First-principles data

[r²SCAN+D3(BJ)] BiSbTe₃ in #160, nanosheet, number of layers: 2 (remark: doubtful): IP = 5.1 eV
[PET-OMat-S (machine-learned potential)] CoPt₃Ni₂(110) in #123, 7.5 Å thick layer: specific surface energy = 2.1 J/m^2
[DFT-LDA] SrHfBi4Sb2 in P-4m2: enthalpy of formation = -0.2 eV atom⁻¹
[PBE+D3(BJ)] ZrSSe in #186, nanosheet, layer number N = 1: mean nearest-neighbor separation = 2.617 angstrom, thickness d from the bottommost to the topmost atom = 3.262 angstrom, length of lattice vector a = 3.597 angstrom
[GGA-PBE] Hf4S3Se5, sheet: IP = 5.7 eV
[GGA-PBEsol] Zr₂N in #136: atomic volume = 16 A^3/atom
[PET-OMAD-S (machine-learned potential)] ordered Zr₀.₂Ti₀.₈N in #87: Hill shear modulus = 145.8 GPa, VRH-averaged elastic modulus E = 366.2 GPa, C11 = 508.5 GPa, C12 = 136.5 GPa, C13 = 103.7 GPa, C33 = 548.8 GPa
[GGA-PBE] orthorhombic YNiO₃ perovskite: net magnetization = 0.2 μ_B/atom
[GGA-PBEsol] VTaO₄(100) in #65, 6.6 Å thick layer: WF = 4.5 eV
[DFT-LDA] Si₃C₅ in #8, nanosheet, number of layers: 2: cleavage energy = 0.2 J/m^2
[WC] Ba₂TiMnO₆ in #225, Na replacing Ba, substituted fraction x = 1/8 (remark: not the ground state; doubtful: it includes the strain energy of another functional's geometry): substitutional energy = 4.5 eV
[PBE+D3(BJ)] L12 Ag3Mg in Pm-3m, (111) surface, 9.6 Å film (remark: doubtful: the k-mesh, or the interpolation on it, may be too coarse): near-Fermi-level density of states (DOS, window half-width ≈ 0.2 eV) = 0.342 states/eV per atom
[mBJ] In₂Al₄NP₅ in #1, neutral Al vacancy (site 3 of 4), periodic cell with 24 atoms (remark: doubtful): net spin magnetization integrated over the cell = 0.000 Bohr magnetons, largest local spin magnetic moment μ_spin = 0.000 Bohr magnetons
[r2SCAN meta-GGA] ZrSc₅VTe₂ in #38: atomic volume = 23 A^3/atom
[GGA-PBE] ordered Sn₀.₂₅Si₀.₂₅Ge₀.₅ in #6, Bi replacing Si (site 1 of 3), substituted fraction x = 1/6 (remark: doubtful): substitutional energy = 0.6 eV
[PET-OMat-S (machine-learned potential)] enargite Cu₃AsS₄: atomic volume = 19 A^3/atom; vs experiment: volume 18.37 Å³/atom (diffraction)
[GGA-PBEsol] InTaP₂Br₂, nanosheet: IP = 5.8 eV
[BLYP] TiTaSi₄(010) in #38, 5.3 Å thick layer (remark: doubtful: it includes the strain energy of another functional's geometry): specific surface energy = 1.3 J/m^2
[GGA-PBEsol] rocksalt PbSe in #225: length of lattice vector a = 6.093 angstrom, density = 8.402 g cm⁻³, mean nearest-neighbor separation = 3.047 angstrom, minimum nearest-neighbour distance = 3.047 angstrom; vs experiment: a = 6.13 Å (powder X-ray diffraction), density 8.3 g/cm³ (rock salt, 300 K)
[PBE+D3(BJ)] Mo₃SSe₅ in #8: calculated bandgap energy = 0.7 eV
[r2SCAN meta-GGA] MoSSe, sheet: EA = 4.2 eV
[GGA-PBEsol] rocksalt ScN in #225, C replacing N, substituted fraction x = 1/16: length of lattice vector a = 4.484 angstrom, average distance from the dopant site to its 6 nearest neighbors = 2.259 angstrom, change in cell volume per atom = 0.803 %
[DFT-LDA] ordered In₀.₂₅Ga₀.₂₅Al₀.₅N(010) in #8, 8.1 Å thick layer: IP = 5.8 eV
[SCAN] HfTaSi in #38, Y replacing Hf (next to 6 Si and 4 Ta), 25% Y doping (remark: doubtful: the average over energy may be far from the value at the Fermi level itself, and can even change the other way): near-Fermi-level density of states (DOS, window half-width ≈ 0.4 eV) = 0.638 states/eV per atom
[DFT-LDA] As₂Se₃, nanosheet: IP = 5.2 eV
[GGA-PBEsol] fluorite-type LaH2 in Fm-3m, neutral H interstitial, 48-atom cell: near-Fermi-level density of states (DOS, window half-width ≈ 0.4 eV) = 0.290 states/eV per atom
[GGA-PBE] Ti₂Sn in #194, In replacing Sn, 25% In doping: near-Fermi-level density of states (DOS, window half-width ≈ 0.4 eV) = 0.930 states/eV per atom
[GGA-PBEsol] Ta₂VS₆, nanosheet (remark: doubtful: the cell and its end members may not have kept one structure): mixing enthalpy ΔH_mix with respect to TaS₂ and VS₂ in the same 2D structure = 5.755 meV per atom
[r2SCAN meta-GGA] CrSBr in #59: calculated width of the largest electronic gap close to E_F = 0.909 eV, calculated HOMO-LUMO energy gap ΔE_HL = 0.909 eV; vs experiment: optical gap 1.37 eV (20 K, exciton resonance from polarised reflectance)
[GGA-PBE] ordered Si₀.₅Ge₀.₅C, nanosheet: in-plane ⟨Y_2D⟩ = 150.7 N/m
[PBE+D3(BJ)] HfZr2Se6 in R-3, sheet, 3 layers: EA = 5.2 eV
[DFT-LDA] La2SO6 in C2/c, (001) surface, 4.0 Å film: calculated direct band gap = 4.257 eV; vs experiment: bulk La2SO6 (monoclinic, C2/c): band gap 5.3 eV